Computed values

According to SevenNet-l3i5 (machine-learned potential), CdHg4ZnSe3Te3 (Cm) has a bulk modulus B of 38 GPa.
At the revPBE+D3(BJ) level, the (001) surface plane of ZnBi (Pbca) (8.3 Å slab) shows an electron affinity (EA) of 3.8 eV.
At the PBE+D3 level, the (11-20) surface plane of ordered HgS0.5Te0.5 (R3m) (8.7 Å slab) shows a theoretical electronic band gap of 0.7 eV.
According to GGA-PBEsol, the (110) surface of VWSi4 (C2/m) (8.8 Å film) has a theoretical electronic band gap of 0.0 eV.
According to PBE+D3(BJ), InGaAl2O6 (R3) has a theoretical maximum gap around the Fermi energy of 2.985 eV and a theoretical ε(lowest unoccupied) − ε(highest occupied) of 2.985 eV.
According to CHGNet 0.3.0 (machine-learned potential), the (100) surface of CeRuPO (P4/nmm) (6.0 Å film) has a surface energy σ of 0.9 J/m^2.
According to rev-vdW-DF2, a sheet of 2H-WTe2 (1L) has a theoretical electronic band gap of 1.1 eV. In the lab, WTe2 (6-layer polytype, Pmn21) shows a band gap of 0.03 eV (film, doped, 2 layers, 10 K, ARPES).
According to MACE-MPA-0 (machine-learned potential), Ge5C3 (P-43m) has a volume per atom of 15 Å³/atom.
At the PET-OMat-S (machine-learned potential) level, the (11-20) surface plane of Ti4CoAlN2 (P-6m2) (4.4 Å slab) shows a surface energy σ of 2.2 J/m^2.
According to TPSS, a substitutional W impurity at the Hf site (W(Hf)) in HfTa2NbN4 (P-6m2) (1 out of 4) has a density of states within about 0.4 eV of the Fermi energy of 0.239 states/eV per atom.
According to GGA-PBEsol, ordered Ga0.5Al0.5As (P3m1) has a unit-cell edge length a of 4.001 Å and a c-axis lattice parameter of 13.16 Å.
According to GGA-PBE, a neutral S antisite on the P site (S(P)) in KLi2PS4 (I-42m) (32-atom simulation cell) has a total spin moment per cell of 0.994 μB and a maximum atom-resolved spin moment of 0.106 μB.